DFT results

Cs4BaSr3Bi4 in I-42m, +1.6% biaxial strain in the (001) plane by PET-OMat-S (machine-learned potential) → volume 54 Å³ per atom
Ag2GaGeSr in I4mm, tetragonal by r2SCAN → volume 22 Å³ per atom
Co4PdSc5 in P4/mmm, tetragonal by PBEsol → volume 15 Å³ per atom
Li2Ta3 in I4/mmm, tetragonal by HSE06 → volume 17 Å³ per atom
CdInPt2 in Pmm2, orthorhombic by HISS → volume 17 Å³ per atom
AlCuSe4Sn in I-4, tetragonal, under biaxial strain of +1% in the (001) plane by r2SCAN → volume 25 Å³ per atom
PtNiSe4 in P2/m by r2SCAN+D3(BJ) → volume 19 Å³ per atom
CdIn2GeSbAs3 in Cm, -0.75% uniaxial strain along [010] by B3LYP+SOC → volume 30 Å³ per atom
calcium oxide (CaO) by LDA → volume 13 Å³ per atom; vs expt.: volume 13.92 Å³/atom (300 K, diffraction)
Fe2GeSiY in I4mm, tetragonal by mBEEF (remark: doubtful: it relaxed to a cell whose proportions differ from the given one's by over 8%) → volume 16 Å³ per atom
GePd3Pt3Si2 in P-62m, hexagonal by PET-OMAD-S (machine-learned potential) → volume 15 Å³ per atom
nickel trifluoride (NiF3) in Pm-3m, cubic by r2SCAN+rVV10 → volume 13 Å³ per atom